First-principles data

Within SevenNet-0 (machine-learned potential), Cu2FI (P3m1) (remark: doubtful: it relaxed to a cell whose proportions differ from the given one's by over 8%) is found to have a cell volume per atom of 19 Å^3/atom.
zincblende indium monophosphide (F-43m) was studied in DFT (PBE), where its computed minimum vertical band gap equals 0.789 eV. When it is measured, the band gap is 1.34 eV (zincblende, 300 K, direct).
Sr2ZrO4 (strontium zirconium oxide) (Pbam) (under biaxial strain of +1% in the (010) plane) was studied in DFT (PBE), where its cell volume per atom equals 15 Å^3/atom.
Within SCAN, a 2D slab of GeSb2Te4 (GST-124) (remark: doubtful) is found to have a VBM depth below vacuum of 4.6 eV.
Within DFT (PBEsol), ScAl3O6 (scandium aluminum oxide) (R3) (under biaxial strain of -1% in the (0001) plane) is found to have a conduction-band effective mass of 2.42 m_0.
intermetallic Au2In6Sn (P-3m1) (under biaxial strain of -2.4% in the (0001) plane) was studied in r2SCAN meta-GGA, where its cell parameter a equals 4.587 Å, its cell length c equals 24.79 Å, its density equals 8.835 g cm⁻³, its average distance from each atom to its closest neighbor equals 2.868 Å, its distance from tin to the closest atom in its first coordination shell equals 2.975 Å and its longest center-to-vertex distance in the Sn coordination polyhedron equals 3.337 Å.
Within r2SCAN meta-GGA, YRu3Si2 (yttrium ruthenium silicide) (P6/mmm) (same cell size and shape as YRu3Al2) is found to have an average DOS within approximately ±0.2 eV of the Fermi level of 0.748 states/eV per atom, a spin polarization around the Fermi energy of -30.36 % and a largest on-site spin moment of 0.478 μ_B.
intermetallic CoNiCu (Imm2) (+2.4% shear, axes [010] and [100]) was studied in DFT (PBEsol), where its average DOS within approximately ±0.2 eV of the Fermi level equals 1.185 states/eV per atom, its mean carrier speed at the Fermi energy equals 2.302 10⁵ m/s, its spin polarization around the Fermi energy equals -74.13 %, its largest on-site spin moment equals 1.645 μ_B, its energy relative to the unstrained structure equals 2.517 meV/atom and its shear stress equals 3.159 GPa.
Within PET-OMAD-S (machine-learned potential), TiWO5 (Pmn21) (at 6 GPa) is found to have a cell volume per atom of 13 Å^3/atom.
NbP (niobium monophosphide) (I41md) (under uniaxial strain of -3% in the [110] direction, other dimensions fixed) was studied in HSE06 hybrid DFT (remark: doubtful: the step to a band edge, which was taken from another method's bands, may not hold here), where its computed energy gap equals 0.0 eV. In experiments on unstrained NbP (I41md), the band gap is 0 eV (a metal, no gap).
Within r2SCAN+rVV10, TiV2RuO6 (titanium vanadium ruthenium oxide) (R3) is found to have a largest on-site spin moment of 1.882 μ_B.
Within DFT (PBEsol), ferroelectric lithium metaniobate (initial symmetry: Cc (No. 9)) is found to have a cell volume per atom of 11 Å^3/atom. In experiments on it, the volume is 10.62 Å³/atom (diffraction).
Sn6SSe2Te3 (C2/m) was studied in rev-vdW-DF2 (remark: doubtful: it includes the strain energy of another functional's geometry), where its formation enthalpy equals -0.4 eV per atom.
Within mBJ, SnZn3Hf4O12 (tin zinc hafnium oxide) (Im-3) is found to have a computed energy gap of 4.6 eV.
Within PET-OMat-S (machine-learned potential), intermetallic Mg2Pt (P6222) is found to have a cell volume per atom of 19 Å^3/atom.
intermetallic MnFePtPd (Pmmm) was studied in DFT (PBE) (remark: not the ground state), where its average DOS within approximately ±0.2 eV of the Fermi level equals 1.086 states/eV per atom, its mean carrier speed at the Fermi energy equals 3.134 10⁵ m/s, its spin polarization around the Fermi energy equals -42.47 % and its largest on-site spin moment equals 3.404 μ_B.
Within r2SCAN meta-GGA, MgVAsO6 (Cm) is found to have a cell volume per atom of 12 Å^3/atom.
CaCu5-type YCo5 ((0001) biaxial strain, ε∥ = -1.5%, ε⊥ = 0) was studied in DFT (PBEsol), where its average distance from each atom to its closest neighbor equals 2.440 Å, its distance from yttrium to the closest atom in its first coordination shell equals 2.745 Å and its longest center-to-vertex distance in the Y coordination polyhedron equals 3.073 Å.
Within DFT (PBEsol), Zr2As3PS12 (Pm) (+2.25% shear, axes [001] and [010]) is found to have a reciprocal of the direction-averaged inverse hole effective mass of 0.881 m_0.
GeSn3Si2N8 (C2) (under biaxial strain of +0.75% in the (001) plane) was studied in DFT (PBEsol), where its longest center-to-vertex distance in the Sn coordination polyhedron equals 2.073 Å and its strain perpendicular to the (001) plane equals -0.404 %.
intermetallic Eu6AgIn (P-6m2) was studied in r2SCAN meta-GGA (remark: doubtful), where its average DOS within approximately ±0.2 eV of the Fermi level equals 0.879 states/eV per atom and its spin polarization around the Fermi energy equals 37.81 %.
Within DFT (PBEsol), ZrTiGe2 (zirconium titanium germanide) (Pmmn) is found to have a cell volume per atom of 17 Å^3/atom.
HfTi4N5 (I4/m) (-3% biaxial strain in the (100) plane) was studied in DFT (PBEsol), where its average DOS within approximately ±0.2 eV of the Fermi level equals 0.410 states/eV per atom, its energy relative to the unstrained structure equals 40.05 meV/atom and its ⟨σ∥⟩ (tension positive) equals -22.41 GPa.
Sr2HfZrO6 (strontium hafnium zirconium oxide) (P4/mmm) was studied in AM05, where its conduction-band effective mass equals 0.48 m_0.
Within DFT (PBEsol), Ge3Sn (P-4m2) is found to have a cell volume per atom of 26 Å^3/atom.
orthorhombic caesium lead bromide was studied in PBE0@PBE, where its computed energy gap equals 4.4 eV.
Within DFT (PBEsol), K4PtNiH4 (potassium platinum nickel hydride) (P4/mmm) is found to have a cell parameter a of 4.025 Å, a cell length c of 11.98 Å, a density of 3.543 g cm⁻³ and an average distance from each atom to its closest neighbor of 2.075 Å.
4H-carborundum (P63mc) (under biaxial strain of +3.6% in the (0001) plane) was studied in Tersoff (force field), where its energy relative to the unstrained structure equals 45.99 meV/atom and its ⟨σ∥⟩ (tension positive) equals 18.46 GPa.
intermetallic AgCu3In2 (Amm2) (under biaxial strain of +1.2% in the (001) plane) was studied in DFT (PBEsol), where its cell parameter a equals 4.636 Å, its b lattice parameter equals 4.660 Å, its cell length c equals 8.753 Å, its density equals 9.276 g cm⁻³, its average distance from each atom to its closest neighbor equals 2.670 Å and its distance from silver to the closest atom in its first coordination shell equals 2.636 Å.
Ga4P2AsSb (P-42m) was studied in DFT (PBEsol) (remark: doubtful: the gap is so narrow that the bands may be inverted), where its conduction-band effective mass equals 0.04 m_0.
Within DFT (PBE), InGaAl2N4 (indium gallium aluminum nitride) (Cm) (+3% uniaxial strain parallel to [001]) is found to have a longest center-to-vertex distance in the Ga coordination polyhedron of 2.084 Å and an average lateral strain of -0.728 %.
Within DFT (PBEsol), PbBi2TiO6 (lead bismuth titanium oxide) (R3) (under biaxial strain of -1% in the (0001) plane) is found to have a cell volume per atom of 15 Å^3/atom.